Simulation summary

r²SCAN gives Zn5S2Se3 [R3m] a mass density of 4.864 g cm⁻³, an avg. NN distance rNN of 2.386 angstrom, a lattice constant a of 3.928 angstrom, a c of 48.13 angstrom and a mean bond length between the Zn site and its 4 nearest neighbours of 2.407 angstrom. r²SCAN predicts that rhombohedral MgAgCl3 (magnesium silver chloride) [R-3, rhombohedral] (+4.5% biaxial strain in the (0001) plane) has a mean atomic volume of 23.1 A^3/atom. HSEsol gives orthorhombic intermetallic CrAu5 [Cmmm, orthorhombic] a calculated bandgap of 0.00 eV. LDA predicts that tetragonal MgRh2NiC (magnesium rhodium nickel carbide) [P4/mmm, tetragonal] has a mean atomic volume of 11.9 A^3/atom. r²SCAN gives SiGe3O8 [P2] a mass density of 5.918 g cm⁻³, an avg. NN distance rNN of 1.819 angstrom, a lattice constant a of 4.251 angstrom, a b lattice parameter of 5.255 angstrom, a c of 4.698 angstrom and a β (conventional cell) of 90.63 °. r²SCAN predicts that monoclinic Sn2GeSiO8 [C2/m, monoclinic] (remark: without LO-TO splitting) has a highest Γ-point phonon frequency of 833 cm⁻¹. r²SCAN predicts that cubic monocalcium aluminate [Fd-3m, cubic] (remark: without LO-TO splitting) has a highest Γ-point phonon frequency of 779 cm⁻¹. LMBJ predicts that rhombohedral InAlPAs [R3m, rhombohedral] (at 2 GPa) has a calculated bandgap of 2.09 eV. PBEsol gives orthorhombic CaMg2Se3 (calcium magnesium selenide) [Immm, orthorhombic] a low-frequency dielectric constant of 18.4. HSE06 predicts that trigonal barium zinc oxysulfide [P3m1, trigonal] has a calculated bandgap of 3.54 eV. Measurements on BaZnOS (Cmcm) find a band gap of 3.9 eV (powder, diffuse reflectance). HSE06 predicts that trigonal GaAl3SbAs3 [P3m1, trigonal] has a calculated Eg^dir of 0.706 eV. PBEsol gives Ti4InSiC2 [P-6m2] a DOS near EF (about ±0.2 eV) of 0.396 states/eV per atom, a Hill shear modulus of 115.0 GPa, a Hill-averaged Young's modulus of 276.9 GPa, a single-crystal elastic constant C11 of 309.6 GPa, a single-crystal elastic constant C12 of 77.83 GPa and a single-crystal elastic constant C13 of 82.49 GPa.